{"compound": "hexagonal HgO", "method": "rev-vdW-DF2", "remark": "doubtful", "mean atomic volume [Å³ per atom]": 16.6, "measured": "HgO (Imm2): volume = 16.13 Å³/atom (diffraction)"}
{"compound": "Zr2CuAs3", "space_group": "P-4m2", "method": "r2SCAN meta-GGA", "mean atomic volume [Å³ per atom]": 18.5}
{"compound": "LaYP₂", "space_group": "P4/mmm", "method": "DFT-LDA", "mean atomic volume [Å³ per atom]": 23.9}
{"compound": "SnHfSi₂O₈", "space_group": "P2/m", "method": "PET-OMAD-S+D3(BJ) (machine-learned potential)", "mean atomic volume [Å³ per atom]": 9.9}
{"compound": "GaAl₃N₂P₂", "space_group": "Cmm2", "method": "MACE-MPA-0 (machine-learned potential)", "mean atomic volume [Å³ per atom]": 15.1}
{"compound": "Sr₃Ca₂Bi₂O₂", "space_group": "P4̄m2", "method": "DFT (PBEsol)", "mean atomic volume [Å³ per atom]": 26.3}
{"compound": "Cd2ZnSe3", "space_group": "P3m1", "method": "r2SCAN meta-GGA", "mean atomic volume [Å³ per atom]": 26.7}
{"compound": "Sn2Ge7Si", "space_group": "Cm", "method": "r2SCAN meta-GGA", "mean atomic volume [Å³ per atom]": 24.7}